Computed values

We ran r²SCAN+rVV10 on a Br dopant on a Se site (Br_Se) (6-fold site) in Sb10Se3 (space group R-3m, no. 166) (1 in 12) (remark: doubtful: it includes the strain energy of another functional's geometry) and found that its energy of substitution is 0.23 eV.

When Sb substituting for Zn in Sr2ZnO2I2 (space group C2/m) (1 in 6) is calculated with DD-r²SCANH, the theoretical largest gap near E_F is 2.259 eV, the theoretical E_LUMO − E_HOMO is 2.259 eV, the net magnetic moment of the simulation cell (spin only) is 1 μ_B and the maximum site-projected spin moment is 0.481 μ_B.

When Ta4Cr9 (space group R-3m) is calculated with OFR2, the DOS within ~0.4 eV of E_F is 0.883 states/eV per atom.

When the (0001) surface of Mg4NiCu2 (space group R-3m, no. 166) (7.0 Å film) is calculated with HSE06 hybrid DFT (remark: doubtful: it includes the strain energy of another functional's geometry), the surface energy is 0.84 J m⁻².

We ran HSE06 hybrid DFT on Ga substituting for Fe in Li2FeBr4 (space group Cmmm) (1 in 4) (remark: doubtful: two programs disagree under PBEsol) and found that its energy of substitution is 1.35 eV.

When Rh5AgIn4 (space group P4/mmm) is calculated with DFT (PBEsol), the DOS within ~0.2 eV of E_F is 0.385 states/eV per atom.

We ran r2SCAN meta-GGA on a Pb dopant on an Ir site (Pb_Ir) (site 2 of 2) in TaIr (space group Pmma, no. 51) (1 in 12) and found that its DOS within ~0.4 eV of E_F is 0.694 states/eV per atom.

We ran EAM (force field) on TaW2 (space group P63/mmc, no. 194) and found that its volume per atom is 17.8 A^3/atom.

When the (10-10) surface of TaIrCo (space group P63/mmc, no. 194) (14.6 Å film) is calculated with vdW-DF-cx, the theoretical E_g is 0.00 eV.

We ran HSE12 on Ru substituting for Ta in KTaO3 (space group Pm-3m) (1 in 8) and found that its theoretical largest gap near E_F is 2.469 eV, its theoretical E_LUMO − E_HOMO is 2.469 eV, its net magnetic moment of the simulation cell (spin only) is 3 μ_B and its maximum site-projected spin moment is 1.831 μ_B. In experiments on undoped KTaO3 (Pm-3m), the band gap is 3.6 eV (powder, diffuse reflectance absorption spectroscopy).

When CuAu3 (space group P63/mmc) is calculated with DFT (PBEsol), the volume per atom is 15.7 A^3/atom. In experiments on CuAu3 (Pm-3m), the volume is 15.76 Å³/atom (diffraction).

We ran GW (G₀W₀@PBEsol) on the (100) surface of Mg3S2Se (space group Immm, no. 71) (7.4 Å film) and found that its theoretical minimum direct band gap is 3.277 eV.

When Ag2SnS2Te (space group Cmc21) is calculated with PET-OMAD-S+D3(BJ) (machine-learned potential), the VRH shear modulus G is 10.64 GPa, the polycrystalline Young's modulus (Hill) is 30.02 GPa, the Poisson's ratio ν_H in the Hill approximation is 0.410, the longitudinal sound velocity v_l (polycrystalline) is 3.479 km s⁻¹, the polycrystalline transverse sound velocity is 1.359 km s⁻¹ and the elastic Debye temperature θ_D is 156.3 K.

We ran DFT (PBEsol) on Mg2Pd3As2 (space group C2/m, no. 12) and found that its DOS within ~0.4 eV of E_F is 0.375 states/eV per atom.

When a (100) film of CaPdAuGa2 (about 8 Å thick (on the ordered crystal's own axes), with Cd for the outermost Au) is calculated with HSE06 hybrid DFT, the E_vac − E_F is 3.90 eV.

We ran r2SCAN meta-GGA on the (010) surface of ZrTiSiGe (space group Pm) (12.9 Å film) and found that its DOS within ~0.2 eV of E_F is 0.439 states/eV per atom.

When a neutral Nb vacancy in Mg2NbRh4In (space group P4/mmm) (32-atom cell, from the pure elements) is calculated with HSE06 hybrid DFT (remark: doubtful: it includes the strain energy of another functional's geometry), the ΔE_f is 3.41 eV.

We ran r²SCAN+D3(BJ) on WMoS2Se2 (space group P2/m) and found that its volume per atom is 19.2 A^3/atom.

When the (10-11) surface of MgZn2N2 (space group P-3m1) (10.2 Å film) is calculated with HSEsol, the theoretical E_g is 1.22 eV.

When Y3ScBiTe3 (space group Amm2, no. 38) is calculated with DFT (PBEsol), the B_0 is 67 GPa.

We ran r2SCAN meta-GGA on the (100) surface of Ir3Co (space group I4/mmm, no. 139) (5.6 Å film) and found that its E_vac − E_F is 5.31 eV.

When the (001) surface of Ti2Nb (space group I4/mmm, no. 139) (4.4 Å film) is calculated with mTASK, the E_vac − E_F is 2.44 eV.

When a neutral F vacancy (V_F) (5-fold site) in CsF2 (space group I4/mmm, no. 139) (30-atom cell) is calculated with DFT (PBEsol), the theoretical largest gap near E_F is 0.707 eV and the theoretical E_LUMO − E_HOMO is 0.707 eV.

We ran r2SCAN meta-GGA on Pb substituting for Ir in Ir2S3 (space group Pbcn) (1 in 16) and found that its cell length a is 8.591 angstrom, its cell parameter along the b axis is 6.077 angstrom, its lattice parameter c is 6.236 angstrom, its mean distance between the dopant and its 6 nearest neighbours is 2.641 angstrom and its ΔV/V (per-atom volumes) is 3.019 %.

We ran BEEF-vdW on the (0001) surface of Fe3As (space group P63/mmc) (6.3 Å film) (remark: doubtful: it includes the strain energy of another functional's geometry) and found that its surface energy is 1.41 J m⁻².

When the (11-20) surface of Ga3AlP3Sb (space group R3m, no. 160) (7.9 Å film) is calculated with DFT (PBEsol), the E_vac − E_VBM is 5.09 eV.

When Mn4InCo7Si4 (space group Fd-3m, no. 227) (far pair) is calculated with PBEsol+DMFT, the maximum PM-phase persistent d-shell moment is 3.370 μ_B and the largest instantaneous d-shell magnetic moment is 3.557 μ_B.

When the (010) surface of Al2Te3 (dialuminum tritelluride) (space group Cc, no. 9) (6.3 Å film) is calculated with HSE06 hybrid DFT, the avg. NN distance r_NN is 2.555 angstrom, the distance between the top and bottom atomic planes of the slab is 4.427 angstrom and the minimum atomic pair distance r_min is 2.524 angstrom.

When a neutral Ti-on-In antisite defect (Ti_In) in Ti4ZnInN2 (space group P-6m2, no. 187) (32-atom cell, from the pure elements) is calculated with HSE06 hybrid DFT (remark: doubtful: it includes the strain energy of another functional's geometry), the ΔE_f is 0.65 eV.

We ran HSE06 hybrid DFT on a Se dopant on a S site (Se_S) (site 2 of 2) in Y6As2PS3 (space group P-1, no. 2) (1 in 9) and found that its DOS within ~0.4 eV of E_F is 0.263 states/eV per atom.

When CdHg2S3 (space group C2, no. 5) is calculated with r²SCAN+D3(BJ), the theoretical largest gap near E_F is 1.670 eV and the theoretical E_LUMO − E_HOMO is 1.670 eV.

When the (11-20) surface of Pt2NiSi4 (space group R-3m) (9.4 Å film) is calculated with mBEEF, the theoretical E_g is 0.00 eV.